{"formula": "RhIr3S6", "sg": "R3", "case": "compare: mixture", "xc": "PBEsol", "GGA-PBEsol bandgap E_g [eV]": 0.89}
{"formula": "cubic scandium rhodium germanide (Sc₄Rh₇Ge₆)", "sg": "Im3̄m, cubic", "case": "compare: mixture", "xc": "PBEsol", "GGA-PBEsol bandgap E_g [eV]": 0.00}
{"formula": "CeOs3B2", "sg": "P6/mmm", "case": "compare: mixture", "xc": "PBEsol", "GGA-PBEsol bandgap E_g [eV]": 0.00}
{"formula": "rhombohedral sodium antimonate", "sg": "R3̄c, rhombohedral", "case": "compare: structure", "xc": "PBEsol", "GGA-PBEsol bandgap E_g [eV]": 1.34, "lab value": "NaSbO3 (ilmenite, R-3): band gap = 3.6 eV"}
{"formula": "LiTlO2", "sg": "I41/amd", "case": "compare: structure", "xc": "PBEsol", "GGA-PBEsol bandgap E_g [eV]": 0.39}
{"formula": "trigonal sodium vanadium tungsten oxide (NaVWO₆)", "sg": "P3, trigonal", "case": "compare: mixture", "xc": "PBEsol", "GGA-PBEsol bandgap E_g [eV]": 3.00}
{"formula": "WCoP", "sg": "Pnma", "case": "compare: mixture", "xc": "PBEsol", "GGA-PBEsol bandgap E_g [eV]": 0.00}
{"formula": "FeGe2", "sg": "I4/mcm", "case": "compare: elements", "xc": "PBEsol", "GGA-PBEsol bandgap E_g [eV]": 0.00, "lab value": "band gap = 0 eV (metallic, no gap)"}
{"formula": "monoclinic Ni₃SiSe", "sg": "P2₁/m, monoclinic", "case": "compare: mixture", "xc": "PBEsol", "GGA-PBEsol bandgap E_g [eV]": 0.00}
{"formula": "NaAgTiF6", "sg": "P-31c", "case": "compare: mixture", "xc": "PBEsol", "GGA-PBEsol bandgap E_g [eV]": 2.58}
{"formula": "orthorhombic uranium borocarbide", "sg": "Pnma, orthorhombic", "case": "compare: structure", "xc": "PBEsol", "GGA-PBEsol bandgap E_g [eV]": 0.00}
{"formula": "LiCaBO3", "sg": "P63/m", "case": "compare: elements", "xc": "PBEsol", "GGA-PBEsol bandgap E_g [eV]": 4.20}
{"formula": "CsCuF3", "sg": "Pbcn", "case": "compare: structure", "xc": "PBEsol", "GGA-PBEsol bandgap E_g [eV]": 0.91}
{"formula": "orthorhombic strontium azide", "sg": "Fddd, orthorhombic", "case": "compare: mixture", "xc": "PBEsol", "GGA-PBEsol bandgap E_g [eV]": 3.63}
{"formula": "MnP-type nickel monosilicide", "sg": "Pnma, orthorhombic", "case": "compare: elements", "xc": "PBEsol", "GGA-PBEsol bandgap E_g [eV]": 0.00, "lab value": "band gap = 0 eV (metallic, no gap)"}
{"formula": "triclinic sodium bismuth cadmium oxide (Na₃BiCdO₅)", "sg": "P1̄, triclinic", "case": "compare: mixture", "xc": "PBEsol", "GGA-PBEsol bandgap E_g [eV]": 0.93}
{"formula": "monoclinic Zn(OH)₂·2H₂O", "sg": "C2, monoclinic", "case": "compare: mixture", "xc": "PBEsol", "GGA-PBEsol bandgap E_g [eV]": 3.59}
{"formula": "orthorhombic chromium trioxide", "sg": "Ama2, orthorhombic", "case": "compare: mixture", "xc": "PBEsol", "GGA-PBEsol bandgap E_g [eV]": 2.23, "lab value": "optical gap = 2.0 eV (crystalline)"}